## ordered WGe0.5Si1.5, (010) surface slab, about 12 Å thick ({110} on the underlying tetragonal axes), with Pt for the outermost Ge
r2SCAN+SOC results
DOS near E_F (about ±0.2 eV): 0.445 states/eV per atom

## monoclinic AlAs2Ga2Sb (space group Cm)
GGA-PBE results
average volume per atom: 25.7 Å³ per atom

## (11-20) rhombohedral ordered Hf0.5Zr0.5C surface (space group R-3m), 8.2 Å film
GGA-PBEsol results
average nearest-neighbour interatomic distance: 2.239 angstrom
height difference between the highest and lowest nuclei in the film: 6.445 angstrom
minimum interatomic distance: 2.174 angstrom

## NaLiTaNbO6 (space group R3)
GGA-PBEsol results
average volume per atom: 11.3 Å³ per atom

## 4H-metallic silver (space group P6_3/mmc), Pb_Ag (site 2 of 2), 1 in 36
PBE+D3(BJ) results
DOS near E_F (about ±0.4 eV): 0.257 states/eV per atom

## orthorhombic ordered GeSe0.75Te0.25 (space group Cmc2_1), nanosheet, 2 layers
LDA results
remark: doubtful
E_vac − E_VBM: 4.59 eV

## rhombohedral CsICl2 (cesium dichloroiodate) (space group R-3m)
GGA-PBEsol results
average volume per atom: 34.2 Å³ per atom
experiment: volume = 35.27 Å³/atom (diffraction)

## (100) orthorhombic GeSiW surface (space group Ibam), 8.0 Å film
LDA results
E_vac − E_F: 4.69 eV